Simulation summary

| crystal | symmetry | case | theory | remark | calculated smallest direct gap [eV] | lab value |
|---|---|---|---|---|---|---|
| Ca3CdO4 | Cmmm | uniaxially strained by -0.5% along [100] | GW (G0W0 from PBEsol) | - | 4.469 | - |
| GeSi3O8 | C2 | - | RPBE | - | 5.001 | - |
| ordered ZnS0.75Te0.25 | Cm | - | PBE0 | - | 2.598 | - |
| Cd3In2SiO8 | Cm | +1% biaxial strain in the (100) plane | r²SCAN | - | 1.136 | - |
| cubic MgO2 | - | - | HSE06@PBE | - | 6.211 | MgO2 (Pa-3): optical gap 4.41 eV (nanostructure, UV-Vis absorption) |
| ScAl3O6 | R3 | (0001) biaxial strain, ε_∥ = -1.5%, ε_⊥ = 0 | LDA | - | 5.418 | - |
| ordered W0.5Mo0.5Se2 | P-6m2 | - | rev-vdW-DF2 | - | 1.287 | W0.5Mo0.5Se2 (alloy, P63/mmc): smallest direct gap 1.56 eV (optical absorption at room temperature) |
| B6N5As | Cm | at 8 GPa | HSE06@PBE | - | 2.176 | - |
| Tl2ZnI4 | P2_1 | - | GGA-PBE | - | 3.001 | - |
| ordered Mg0.25Cd0.75O | P3m1 | under uniaxial strain of +1% in the [0001] direction, other dimensions fixed | AM05 | doubtful: the gap is so narrow that the bands may be crossed or inverted | 0.126 | - |
| Ga2B2N3P | Pmm2 | - | HSE06@PBE | - | 2.741 | - |
| ordered ZrS1.5Te0.5 | R-3m | - | r2SCANh | - | 0.216 | - |
| Bi3SbTe6 | - | sheet, +1% uniaxial strain along a shortest lattice vector | HSE06@PBE | - | 1.544 | - |
| 2H-Si0.5Ge0.5 | - | - | LDA | - | 0.335 | - |
| Hf2SnGeO8 | Cmmm | -0.5% biaxial strain in the (001) plane | HSE06@PBE | - | 3.828 | - |
| InAlB2N4 | P3m1 | - | GW (G0W0 from PBE) | - | 1.828 | - |
| Ge5SiP6 | Cm | +1.2% uniaxial strain along [100] | PBE0@PBE | - | 1.518 | - |
| MgZnSSe | P3m1 | +1.6% uniaxial strain along [0001], other dimensions held | PBEsol0 | - | 3.543 | - |
| TaO2F | P42/mmc | at 1.5 GPa | HSE06@PBE | - | 4.373 | TaO2F (perovskite-type with empty A site, Pm-3m) at ambient pressure: band gap 4.1 eV (powder, diffuse reflectance) |
| BN | - | sheet, +0.75% in-plane biaxial strain | HSE06@PBE | - | 6.069 | - |
| Mg2SiO4 | Fd-3m | uniaxially strained by -1.6% along [110] | HSE06@PBE | - | 7.004 | unstrained Mg2SiO4 (forsterite, Pnma): band gap 8.8 eV |
| PbPdF4 | I4/mcm | - | GGA-PBEsol | - | 0.880 | - |
| WSSe | R3m | under 2 GPa | HSE06@PBE | - | 2.373 | WSSe (alloy, P63/mmc): optical gap 1.77 eV (1 layer, micro-photoluminescence peak) |
| ordered Hf0.25Ti0.75O2 | I-42m | - | HSEsol | - | 4.086 | - |